{"compound": "GaIn2Te3", "space_group": "Immm", "method": "PET-MAD-S 1.6 (machine-learned potential)", "V/N [A^3/atom]": 28.7}
{"compound": "NiSi4Ti", "space_group": "Amm2", "system": "pressure: 4 GPa", "method": "DFT-LDA", "V/N [A^3/atom]": 12.4}
{"compound": "PdIn3", "space_group": "P63/mmc", "method": "SevenNet-0 (machine-learned potential)", "remark": "doubtful: it relaxed to a cell whose proportions differ from the given one's by over 8%", "V/N [A^3/atom]": 25.5}
{"compound": "Ga2Zr3", "space_group": "P4/mbm", "system": "-0.75% (001) biaxial strain", "method": "PET-OMAD-S (machine-learned potential)", "V/N [A^3/atom]": 19.3, "experimental value": "unstrained Ga2Zr3 (P4/mbm): volume = 19.94 Å³/atom (diffraction)"}
{"compound": "CoMn2Ni", "space_group": "Pmmm", "system": "-1.2% (010) biaxial strain", "method": "DFT (PBE)", "V/N [A^3/atom]": 11.1}
{"compound": "γ-titanium monoaluminide", "space_group": "P4/mmm", "system": "pressure: 3 GPa", "method": "CHGNet 0.3.0 (machine-learned potential)", "V/N [A^3/atom]": 15.9}
{"compound": "Al", "space_group": "Fm-3m", "system": "-1% biaxial strain in the (001) plane", "method": "MEAM (force field)", "V/N [A^3/atom]": 16.4, "experimental value": "unstrained Al (Fm-3m): volume = 16.41 Å³/atom (diffraction)"}
{"compound": "NaSr2SiI", "space_group": "P4mm", "method": "PBEsol+D3(BJ)", "V/N [A^3/atom]": 39.2}
{"compound": "zinc blende Si0.5Ge0.5", "method": "DFT (PBEsol)", "V/N [A^3/atom]": 21.5}
{"compound": "GaAlN2", "space_group": "Pmc21", "method": "revPBE+D3", "V/N [A^3/atom]": 11.2}
{"compound": "eskolaite (chromium sesquioxide)", "system": "-0.5% (0001) biaxial strain", "method": "rigid-ion Morse (force field)", "V/N [A^3/atom]": 9.8, "experimental value": "unstrained Cr2O3 (R-3c): volume = 9.66 Å³/atom (diffraction)"}
{"compound": "Cl6Cs2InLi", "space_group": "P4/mmm", "system": "uniaxial [110] strain of +2.4%", "method": "PET-MAD-S 1.6+D3(BJ) (machine-learned potential)", "V/N [A^3/atom]": 28.1, "experimental value": "unstrained Cl6Cs2InLi (R-3m): volume = 28.02 Å³/atom (diffraction)"}